Calculated properties

## LuNi4Au [F-43m]
r2SCAN-L results
volume: 13.6 Å³ per atom

## MoCd4 [Im-3m], on the lattice of MoIn4
LDA results
computed band gap: 0.00 eV

## Zr2CS [R3m]
r2SCAN results
volume: 15.5 Å³ per atom
expt.: Zr2CS (P63/mmc): volume 15.12 Å³/atom (diffraction)

## KLi2Bi [R-3m]
HSE06 results
energy of formation: -0.57 eV per atom